First-principles data

1. NaIn4GeSb3 in No. 215: r²SCAN+rVV10 volume 30.8 Å³ per atom
2. TiMoSi2 in No. 127: r²SCAN volume 14.4 Å³ per atom
3. GaZr2MoN5 in No. 1: r²SCAN volume 12.3 Å³ per atom
4. Al2ZrS5 in Cmcm: r²SCAN+rVV10 volume 24.3 Å³ per atom
5. LaBiZnO4 in No. 19, ISPIN = 1: r²SCAN+rVV10 volume 15.2 Å³ per atom
6. Sr5O3 in No. 63: r²SCAN volume 27.3 Å³ per atom
7. α-Sr3(PO4)2 in No. 166: r²SCAN volume 12.8 Å³ per atom [measured: volume = 12.76 Å³/atom (300 K, diffraction)]
8. Sn2WO4 in No. 60: r²SCAN+rVV10 volume 15.1 Å³ per atom
9. Nb2Cu2B in No. 12: r²SCAN volume 12.9 Å³ per atom
10. NiScAlS4 in No. 62: r²SCAN+rVV10 volume 18.9 Å³ per atom
11. Cu3SnO5 in P1: HSE06+D3 volume 10.5 Å³ per atom
12. ZrVTe4 in No. 62: r²SCAN+rVV10 volume 28.1 Å³ per atom
13. TiPd3Si3 in No. 62: r²SCAN volume 15.1 Å³ per atom
14. TiMo2N4 in Pnnm: r²SCAN volume 10.5 Å³ per atom
15. Y4O5 in No. 5: r²SCAN volume 16.7 Å³ per atom
16. Ba3RuP3 in No. 1: r²SCAN volume 27.8 Å³ per atom